DFT results

Experiment gives Co (Fm-3m) a volume of 11.17 Å³/atom (diffraction). According to AM05, cobalt (Fm-3m) has a volume per atom of 10 Å3/atom.

According to MACE-MPA-0 (machine-learned potential), TaSbO5 (Pmmm) has a volume per atom of 14 Å3/atom.

In the lab, unstrained GdTaO4 (P2/c) shows a volume of 12.61 Å³/atom (diffraction). According to PET-OMat-S (machine-learned potential), M'-gadolinium tantalate (biaxially strained by +3% in the (001) plane) has a volume per atom of 13 Å3/atom.

According to MACE-MPA-0 (machine-learned potential), ScPb2SbO6 (P4/mmm) (uniaxial strain ∥ [110]: -1%) has a volume per atom of 14 Å3/atom.

According to EAM (force field), Fe2Ni3 (P-3m1) (biaxially strained by -1.5% in the (0001) plane) has a volume per atom of 11 Å3/atom.

At the DFT-PBEsol level, Na2CrO2 (Immm) shows a volume per atom of 13 Å3/atom.

At the vdW-DF level, ScGe2SbS5 (P3m1) shows a volume per atom of 24 Å3/atom.

At the PET-OMat-S (machine-learned potential) level, Sn2SeTe (Cm) shows a volume per atom of 31 Å3/atom.

At the DFT-r2SCAN level, TiNb2N3 (Immm) shows a volume per atom of 10 Å3/atom.

According to DFT-PBEsol, sodium stannate (Cmcm) has a volume per atom of 15 Å3/atom.

At the DFT-PBE level, Pb2ZrTiO6 (I4mm) shows a volume per atom of 14 Å3/atom.

At the PET-MAD-S 1.6+D3(BJ) (machine-learned potential) level, In3GaTeSe3 (P3m1) (uniaxial strain ∥ [0001]: +1%) shows a volume per atom of 30 Å3/atom.